Computed values

1. Zn$_2$GeP$_2$Br$_2$ [C2]: PBE theoretical density 3.925 g/cc, average nearest-neighbour interatomic distance 2.376 Å, cell parameter a 7.762 Å, lattice parameter b 11.45 Å, c 5.502 Å, interaxial angle β in the conventional cell 132.6 °
2. In4GaAs5 [Imm2]: PBEsol theoretical density 5.544 g/cc, average nearest-neighbour interatomic distance 2.564 Å, cell parameter a 4.245 Å, lattice parameter b 21.24 Å, c 6.002 Å, average distance from the As site to its 4 nearest neighbors 2.602 Å
3. HgZnTe2 [P3m1]: PBE theoretical density 6.533 g/cc, average nearest-neighbour interatomic distance 2.737 Å, cell parameter a 4.525 Å, c 7.471 Å, average distance from the Hg site to its 4 nearest neighbors 2.845 Å
4. Pd2Ga [P-62m]: PBEsol theoretical density 10.90 g/cc, average nearest-neighbour interatomic distance 2.579 Å, cell parameter a 7.160 Å, c 2.910 Å, d$_{avg}$ (Pd site to first-shell neighbours) 2.769 Å
5. half-Heusler LuNiSb [F-43m]: PBEsol theoretical density 10.02 g/cc, average nearest-neighbour interatomic distance 2.674 Å, cell parameter a 6.176 Å, average distance from the Lu site to its 4 nearest neighbors 2.674 Å; vs measured: a = 6.226 Å (295 K, powder X-ray diffraction)
6. GeSc$_2$Te$_4$ [Cmme]: PBEsol theoretical density 5.709 g/cc, average nearest-neighbour interatomic distance 2.889 Å, cell parameter a 8.164 Å, lattice parameter b 11.53 Å, c 8.319 Å
7. GaAl$_2$P$_3$ [P3m1]: PBEsol theoretical density 2.946 g/cc, average nearest-neighbour interatomic distance 2.363 Å, cell parameter a 3.862 Å, c 9.456 Å, average distance from the P site to its 4 nearest neighbors 2.364 Å
8. ordered Zr$_{0.5}$Ti$_{0.5}$Ge [Pmmn]: PBEsol theoretical density 6.860 g/cc, average nearest-neighbour interatomic distance 2.644 Å, cell parameter a 3.786 Å, lattice parameter b 7.462 Å, c 4.873 Å, average distance from the Zr site to its 12 nearest neighbors 2.951 Å
9. MoTaS$_2$Se$_2$ [P3m1]: PBE+D3(BJ) theoretical density 7.160 g/cc, average nearest-neighbour interatomic distance 2.486 Å, cell parameter a 3.291 Å, c 24.68 Å, average distance from the Ta site to its 6 nearest neighbors 2.490 Å
10. ZrNbPd$_2$Si$_4$ [Pm]: PBEsol theoretical density 6.829 g/cc, average nearest-neighbour interatomic distance 2.501 Å, cell parameter a 4.825 Å, lattice parameter b 3.697 Å, c 6.944 Å, interaxial angle β in the conventional cell 91.07 °
11. Sc$_2$Sb$_2$SeTe$_5$ [Cm]: PBE+D3(BJ) theoretical density 6.467 g/cc, average nearest-neighbour interatomic distance 2.870 Å, cell parameter a 14.56 Å, lattice parameter b 3.982 Å, c 9.305 Å, interaxial angle β in the conventional cell 91.14 °
12. Mg2Bi [Fm-3m]: PBE theoretical density 4.710 g/cc, average nearest-neighbour interatomic distance 3.090 Å, cell parameter a 7.135 Å, average distance from the Bi site to its 8 nearest neighbors 3.090 Å
13. TiNbN$_2$ [P$\bar{6}$m2]: PBE theoretical density 6.900 g/cc, average nearest-neighbour interatomic distance 2.165 Å, cell parameter a 2.961 Å, c 5.349 Å, average distance from the Ti site to its 6 nearest neighbors 2.160 Å
14. CSi$_{11}$ [P3m1]: PBEsol theoretical density 2.411 g/cc, average nearest-neighbour interatomic distance 2.235 Å, cell parameter a 3.726 Å, c 18.39 Å, average distance from the C site to its 4 nearest neighbors 2.141 Å
15. TaAl [P4/mmm]: r2SCAN theoretical density 10.41 g/cc, average nearest-neighbour interatomic distance 2.819 Å, cell parameter a 2.819 Å, c 4.173 Å, average distance from the Ta site to its 12 nearest neighbors 2.863 Å
16. CoRh [P$\bar{6}$m2]: PBE theoretical density 10.47 g/cc, average nearest-neighbour interatomic distance 2.600 Å, cell parameter a 2.656 Å, c 4.200 Å, average distance from the Rh site to its 12 nearest neighbors 2.628 Å